LDA predicts that Sc₂Al₂C₂Sn (R3m, no. 160) has a density of states within about 0.2 eV of the Fermi level of 0.433 states/eV per atom.
PBEsol gives ScVMnCo (P4mm, no. 99) (remark: doubtful) a density of states within about 0.2 eV of the Fermi level of 0.446 states/eV per atom.
PBEsol predicts that Ni2CuSn (Ama2) (-1.2% biaxial strain in the (001) plane) has a density of states within about 0.2 eV of the Fermi level of 0.573 states/eV per atom, an energy relative to the unstrained cell of 3.044 meV/atom and a mean in-plane stress, positive in tension of -3.224 GPa.
PBEsol predicts that MoVTe₄ (P6̄m2, no. 187) has a density of states within about 0.2 eV of the Fermi level of 0.293 states/eV per atom, a spin polarisation near the Fermi level of -25.05 % and a largest spin moment on one atom of 0.829 μB.
SCAN predicts that RuNi (P3m1, no. 156) has a density of states within about 0.2 eV of the Fermi level of 1.202 states/eV per atom.
rev-vdW-DF2 predicts that PdAsSe (Immm, no. 71) (at 5 GPa) has a density of states within about 0.2 eV of the Fermi level of 0.556 states/eV per atom.
PBE predicts that NbW₂Mo (Cmm2, no. 35) (-3% biaxial strain in the (010) plane, other dimensions held) has a density of states within about 0.2 eV of the Fermi level of 0.403 states/eV per atom and a mean Fermi velocity of 7.966 10⁵ m/s.
PBE+SOC predicts that fluorite-type PtSn₂ (Fm3̄m, no. 225) has a density of states within about 0.2 eV of the Fermi level of 0.344 states/eV per atom and a mean Fermi velocity of 8.410 10⁵ m/s.
r2SCAN gives InSb (Immm, no. 71) a density of states within about 0.2 eV of the Fermi level of 0.367 states/eV per atom and a mean Fermi velocity of 13.21 10⁵ m/s.
r2SCAN+rVV10 predicts that AlVO₃ (Pm3̄m, no. 221) has a density of states within about 0.2 eV of the Fermi level of 0.431 states/eV per atom, a spin polarisation near the Fermi level of 100 % and a largest spin moment on one atom of 2.178 μB.
PBE predicts that TiNiGeSi (Pm, no. 6) (+3% uniaxial strain along [100]) has a density of states within about 0.2 eV of the Fermi level of 0.602 states/eV per atom, an energy relative to the unstrained cell of 6.034 meV/atom and a uniaxial stress, positive in tension of 4.399 GPa.
PBEsol predicts that YNi₂Si₂ (I4/mmm, no. 139) has a density of states within about 0.2 eV of the Fermi level of 0.610 states/eV per atom, a Drude plasma energy (mean over directions) of 5.037 eV, a Drude plasma energy (in the basal plane) of 4.514 eV, a Drude plasma energy (along c) of 5.947 eV, a resistivity times mean free path, ρλ (mean over directions) of 9.771 10⁻¹⁶ Ω m² and a resistivity times mean free path, ρλ (in the basal plane) of 11.46 10⁻¹⁶ Ω m².
PBE gives L12 Ni₃Fe (Pm3̄m, no. 221) a density of states within about 0.2 eV of the Fermi level of 0.766 states/eV per atom, a mean Fermi velocity of 3.165 10⁵ m/s, a spin polarisation near the Fermi level of -60.83 %, a shear modulus (Hill average) of 96.51 GPa, a Young's modulus (Hill average) of 248.6 GPa and an elastic constant C11 of 275.2 GPa. When it is measured, the C11 is 250.8 GPa (rectangular parallelepiped resonance).
PBE predicts that RuNi₃Ge₃Si (Pm, no. 6) has a density of states within about 0.2 eV of the Fermi level of 0.293 states/eV per atom.
PBEsol gives ZrN (P6₃/mmc, no. 194) (started as P-3m1) a density of states within about 0.2 eV of the Fermi level of 0.263 states/eV per atom and an energy relative to the P63/mmc structure of 0.00 meV/atom.
LDA predicts that L21 Co₂FeAl (remark: doubtful) has a density of states within about 0.2 eV of the Fermi level of 0.281 states/eV per atom and a spin polarisation near the Fermi level of 51.73 %.
PBEsol gives Co₂Si (P6₃/mmc, no. 194) (at 6 GPa) a density of states within about 0.2 eV of the Fermi level of 0.850 states/eV per atom.
PBE predicts that TaReS₂Te₂ (P3m1, no. 156) (+1.5% biaxial strain in the (0001) plane) has a density of states within about 0.2 eV of the Fermi level of 0.826 states/eV per atom.
PBE predicts that PtGa2 (Fm-3m) (on the lattice of PtSn2) has a density of states within about 0.2 eV of the Fermi level of 0.446 states/eV per atom, a mean Fermi velocity of 7.854 10⁵ m/s, a shear modulus (Hill average) of 9.91 GPa, a Young's modulus (Hill average) of 23.49 GPa, an elastic constant C11 of 34.71 GPa and an elastic constant C12 of 1.32 GPa.
PBEsol gives TaW (Imma, no. 74) a density of states within about 0.2 eV of the Fermi level of 0.690 states/eV per atom and a mean Fermi velocity of 5.707 10⁵ m/s.
PBE+D2 predicts that 1T-TiSe₂ has a density of states within about 0.2 eV of the Fermi level of 0.310 states/eV per atom and a mean Fermi velocity of 4.195 10⁵ m/s.
PBE gives PtGe (R3̄m, no. 166) (on the lattice of SnGe) a density of states within about 0.2 eV of the Fermi level of 1.346 states/eV per atom.
MS2 predicts that MoPt2-type VNi₂ (-1.5% biaxial strain in the (100) plane, other dimensions held) (remark: doubtful: the average over energy may be far from the value at the Fermi level itself, and can even change the other way) has a density of states within about 0.2 eV of the Fermi level of 0.831 states/eV per atom.
PBEsol gives Ba₃Mg₂Bi₃ (P4̄m2, no. 115) (remark: doubtful: the average over energy may be far from the value at the Fermi level itself, and can even change the other way) a density of states within about 0.2 eV of the Fermi level of 0.398 states/eV per atom.
PBE+D3(BJ) predicts that NbWSSe₃ (P3m1, no. 156) has a density of states within about 0.2 eV of the Fermi level of 0.456 states/eV per atom.
PBE+U gives SrVO₃ (Pm3̄m, no. 221) (on the lattice of SrMoO3) a density of states within about 0.2 eV of the Fermi level of 0.341 states/eV per atom, a spin polarisation near the Fermi level of 100 % and a largest spin moment on one atom of 1.128 μB.
PBE predicts that Ni₂B (I4/mcm, no. 140) (-1% biaxial strain in the (100) plane) has a density of states within about 0.2 eV of the Fermi level of 0.631 states/eV per atom and an energy relative to the unstrained cell of 2.091 meV/atom.
PBEsol predicts that NdIr₃B₂ (P6/mmm, no. 191) (+1.2% uniaxial strain along [11-20]) has a density of states within about 0.2 eV of the Fermi level of 1.325 states/eV per atom, a spin polarisation near the Fermi level of 88.06 %, a largest spin moment on one atom of 3.109 μB, an energy relative to the unstrained cell of 1.886 meV/atom and a uniaxial stress, positive in tension of 3.841 GPa.
PBE predicts that HfNb₂MoN₄ (P2/m, no. 10) (+3% biaxial strain in the (001) plane) has a density of states within about 0.2 eV of the Fermi level of 0.345 states/eV per atom.
PBEsol predicts that Pt₂CuAl (P4/mmm, no. 123) (+3% uniaxial strain along [110]) has a density of states within about 0.2 eV of the Fermi level of 0.173 states/eV per atom, a mean Fermi velocity of 6.480 10⁵ m/s, an energy relative to the unstrained cell of 8.275 meV/atom and a uniaxial stress, positive in tension of 6.153 GPa.
PBEsol predicts that TlBiS₂ (R3̄m, no. 166) (on the lattice of TlInS2) has a density of states within about 0.2 eV of the Fermi level of 0.053 states/eV per atom.
r2SCAN predicts that PTaC₂ (P3m1, no. 156) has a density of states within about 0.2 eV of the Fermi level of 0.239 states/eV per atom.